Within r²SCAN0, sphene (CaTiSiO₅) (C2/c) is found to have a calculated least direct gap of 5.97 eV.

monoclinic TaNi₃ was studied in PET-OMATPES (a learned potential that was trained on r²SCAN), at its own relaxed structure and not DFT's, where its volume equals 12.0 Å³/atom. As measured, TaNi3 (Pmmn) has a volume of 12.22 Å³/atom (diffraction).

Within RPBE, 3C-SiC (F4̄3m) is found to have a calculated band gap of 1.40 eV. Experiment gives it a band gap of 2.3 eV (3C, indirect).

Within r²SCANh, Rb₄Ge(P₂S₆)₂ (C2/c) (structure relaxed with r2SCAN+rVV10) is found to have a calculated band gap of 3.09 eV. In the lab, Rb4Ge(P2S6)2 (monoclinic) shows a band gap of 3.0 eV.

CsBi₄Te₆ (C2/m) was studied in vdW-DF-cx, where its volume equals 36.3 Å³/atom. As measured, it has a volume of 36.49 Å³/atom (293 K, diffraction).

Rb₂CuVS₄ (Fddd) (structure relaxed with r2SCAN+rVV10) was studied in HSE06 hybrid DFT, where its calculated band gap equals 2.33 eV.

Within DFT (PBE), NbIr (P4/mmm) is found to have an energy of formation of -0.54 eV/atom.

Within r2SCAN meta-GGA, phenakite-type Li₂BeF₄ is found to have a cohesive energy of 4.81 eV per atom.

spinel FeCr₂S₄ was studied in HSEsol, where its Debye temperature equals 415 K. In the lab, it shows a Debye temperature of 250 K (cubic spinel, Moessbauer Debye temperature, Moessbauer spectroscopy).

Within MS2, CsLu₇S₁₁ (Cmce) is found to have a calculated band gap of 2.12 eV.

Within rev-vdW-DF2, xenotime TmPO₄ is found to have an energy of formation of -3.20 eV/atom. Experimentally, it has a formation enthalpy of -1965 kJ/mol, or -3.394 eV/atom (powder, 298.15 K, oxide-melt solution calorimetry).

Within LAK, InSb₂S₄Cl (C2/m) is found to have an energy of formation of -0.62 eV/atom.

rock-salt KBr (structure relaxed with r2SCAN+rVV10) was studied in HSE06 hybrid DFT, where its calculated band gap equals 5.68 eV. When it is measured, the band gap is 7.4 eV.

FePS₃ (C2/m) (structure relaxed with r2SCAN+rVV10) was studied in HSE06 hybrid DFT, where its calculated band gap equals 2.68 eV.

zircon-type NdVO₄ was studied in revPBE (remark: without LO-TO splitting), where its top optical phonon equals 847 cm-1. Experiment gives it a highest zone-centre phonon of 871 cm⁻¹ (Raman).

LaAuSb₂ (P4/nmm) was studied in HSEsol, where its lattice constant a equals 4.383 Å and its lattice constant c equals 10.553 Å. Measurements on it find a = 4.434, c = 10.472 Å (tetragonal ZrCuSi2 type, powder XRD).

Within rVV10, CsMnBr3 (P63/mmc) is found to have a lattice constant a of 7.581 Å and a lattice constant c of 6.407 Å. When CsMnBr3 (P63/mmc) is measured, a = 7.609 Å (CsNiCl3 type).

GdAlO₃ perovskite (Pnma) was studied in DFT-LDA (remark: in its own antiferromagnetic order), where its net moment equals 0.00 μB/atom.

Ba2ZnWO6 (Fm-3m) was studied in BLYP, where its lattice constant a equals 8.304 Å. When it is measured, a = 8.118 Å (powder XRD).

orthorhombic PbBr₂ was studied in rVV10, where its lattice constant a equals 8.083 Å, its lattice constant b equals 4.792 Å and its lattice constant c equals 9.723 Å. Experimentally, PbBr2 (Pnma) has a = 8.068, b = 4.767, c = 9.466 Å (on the paper's own axes).

Within optB86b-vdW, sillenite-type Bi₁₂TiO₂₀ is found to have an isotropic shear modulus of 33.2 GPa, an isotropic Young's modulus of 84.2 GPa, an isotropic Poisson's ratio of 0.269, an elastic constant C11 of 126 GPa, an elastic constant C12 of 28.4 GPa and an elastic constant C13 of 28.4 GPa. Experiment gives Bi12TiO20 (I23) a C11 of 125 GPa (295 K) and a C12 of 26 GPa (295 K, piezoelectric resonance).

Within DFT (PBEsol), B2 ScRu is found to have an energy of formation of -0.49 eV/atom. Measurements on ScRu (Pm-3m) find a formation enthalpy of -89 kJ/mol (powder, direct synthesis calorimetry).

Within HSEsol, KPb₂Cl₅ (P2₁/c) (remark: it relaxed far from the starting structure; the highest polar mode's) is found to have a TO phonon at Γ of 218 cm⁻¹.

ScRh3 (Pm-3m) was studied in r2SCAN meta-GGA, where its cohesive energy equals 5.72 eV per atom.

K₂Mg(CO₃)₂ (R3̄m) was studied in PBE, Reuss's bound, as under hydrostatic pressure, where its bulk modulus equals 41 GPa. Measurements on it find a bulk modulus of 57 GPa (single crystal, synchrotron single-crystal XRD in a diamond-anvil cell).

Within r2SCAN meta-GGA, ZnCo2O4 (Fd-3m) is found to have a volume of 9.4 Å³/atom.

CaO was studied in vdW-DF2, where its isotropic shear modulus equals 74.4 GPa, its isotropic Young's modulus equals 180 GPa, its isotropic Poisson's ratio equals 0.213, its elastic constant C11 equals 202 GPa, its elastic constant C12 equals 55.9 GPa and its elastic constant C13 equals 55.9 GPa. As measured, it has a shear modulus of 76.1 GPa (polycrystal, 298 K), a Young's modulus of 181 GPa (polycrystal, 273 K), a Poisson's ratio of 0.223 (rock salt, 273 K, Hill average of single-crystal constants, ultrasonic pulse), a C11 of 224 GPa (cubic) and a C12 of 60 GPa (lime, single crystal, 298 K).

Within OFR2, defect chalcopyrite HgGa₂S₄ (I4̄) is found to have an energy of formation of -0.61 eV/atom.

Within r²SCAN+D3, spinel CuRh2S4 (Fd-3m) is found to have a volume of 16.6 Å³/atom. Experimentally, it has a volume of 16.76 Å³/atom (diffraction).

Ba2BiInSe5 (Cmc21) was studied in r2SCAN meta-GGA, where its cohesive energy equals 3.82 eV per atom.

Bi₂ZnB₂O₇ (Pba2) was studied in r²SCAN+D4, where its energy of formation equals -1.98 eV/atom.

Within vdW-DF2, B2 MgAg is found to have an elastic constant C33 of 68.4 GPa, an elastic constant C44 of 33.2 GPa and an elastic constant C66 of 33.2 GPa. Measurements on MgAg (Pm-3m) find a C44 of 47.55 GPa (single crystal, 300 K, ultrasonic pulse-echo).